hcp Tl | DFT (PBEsol) | elastic modulus C33 61.41 GPa | elastic modulus C44 9.68 GPa | direction-averaged Drude plasma frequency 7.802 eV | unscreened plasma energy in the basal plane 7.306 eV | bare c-axis plasma frequency ωp,c 8.710 eV | ρ × λ (directional average) 10.74 10⁻¹⁶ Ω m² [experiment: C33 = 52.8 GPa (single crystal, 300 K, ultrasonic pulse-echo), C44 = 7.2 GPa (α-Tl, hcp)]
Pb2SbTaO6 in P4/mmm | DFT (r2SCAN) | density of states within about 0.2 eV of the Fermi energy 0.183 states/eV per atom
Sn2OF2 in C2/m | r2SCAN+rVV10 (remark: doubtful) | hole eff. mass (directional harmonic avg.) 0.738 m₀
γ′-Fe4C, uniaxial strain ε = +1.5% along [111] | SevenNet-l3i5 (machine-learned potential) | atomic volume 10.8 Å³ per atom
CoSe in P63/mmc, at 6 GPa | DFT (PBEsol) | atomic volume 13.5 Å³ per atom [experiment: CoSe (P63/mmc) at ambient pressure: volume = 15.12 Å³/atom (diffraction)]
SnWO5 in Amm2 | MACE-MPA-0 (machine-learned potential) | atomic volume 14.5 Å³ per atom
ordered W0.5Mo0.5S2 in P-3m1, +0.5% isotropic strain within the (0001) plane | PBE+D3(BJ) | strain energy 0.680 meV per atom | mean biaxial stress (tension positive) 1.449 GPa
GeSb2SeTe3 in Imm2 | PET-OMAD-S (machine-learned potential) | formation enthalpy -0.03 eV/atom
HfNCl, sheet | DFT (PBE) | average nearest-neighbor distance ⟨dNN⟩ 2.330 Å | thickness excluding van der Waals radii 6.228 Å | cell length a 3.588 Å | average of the 12 shortest interatomic distances from the Cl site 3.248 Å
TiNbRu2 in P4/mmm, [110], [001] shear strain component = +1.2% | PBE+rVV10L | density of states within about 0.2 eV of the Fermi energy 0.800 states/eV per atom | average Fermi velocity 3.287 10⁵ m/s
h-ScN, starting from the wurtzite structure | LAK | total energy with respect to the NaCl-type structure 93.18 meV per atom
VOCl in Pmmn, -1.6% isotropic strain within the (001) plane | rev-vdW-DF2 | net spin moment 0.67 μB per atom
Ti3NiSi4 in Pm | DFT (PBE) (remark: doubtful: it includes the strain energy of another functional's geometry) | formation enthalpy -0.54 eV/atom
Cd2ReC2 in Imm2 | MACE-MPA-0 (machine-learned potential) | atomic volume 18.6 Å³ per atom
Fe2NCl in P3m1 | DFT (PBEsol) | D_calc 5.238 g/cc | average nearest-neighbor distance ⟨dNN⟩ 1.964 Å | cell length a 3.145 Å | lattice constant c 5.964 Å | mean first-shell distance at the Fe site 1.820 Å
ordered InTe0.25Se0.625S0.125, freestanding sheet | HSE06@PBE | VBM depth below vacuum 6.19 eV
LaBiAl2O6 in I-42m, P = 1.5 GPa | HSEsol | calculated smallest direct gap 3.765 eV
ZrCl2, freestanding sheet | DFT (r2SCAN) | average nearest-neighbor distance ⟨dNN⟩ 2.624 Å | thickness excluding van der Waals radii 3.827 Å | cell length a 3.324 Å | cell parameter along the b axis 6.212 Å | average of the 3 shortest interatomic distances from the Cl site 2.643 Å
Ir6PtNi in P-6m2 | DFT (PBEsol) | formation enthalpy 0.15 eV/atom
ordered Mg0.75Zn0.25O in Cmmm | HSEsol | calculated smallest direct gap 5.207 eV
SnO2 in Fd-3m | PET-OMAD-S+D3(BJ) (machine-learned potential) | atomic volume 28.5 Å³ per atom [experiment: SnO2 (P42/mnm): volume = 11.91 Å³/atom (diffraction)]
ordered Si0.5Ge0.5 in R3m | hybrid DFT (HSE06) | calculated smallest direct gap 1.376 eV
CoPdNi in I4mm | LAK | density of states within about 0.2 eV of the Fermi energy 0.873 states/eV per atom | average Fermi velocity 3.443 10⁵ m/s | electron spin polarization in an energy window around EF -71.42 % | largest atomic spin magnetic moment 2.185 μB
GeBi3SbTe7 in P3m1 | rev-vdW-DF2 | cell length a 4.373 Å | lattice constant c 24.00 Å | D_calc 7.164 g/cc | average nearest-neighbor distance ⟨dNN⟩ 3.071 Å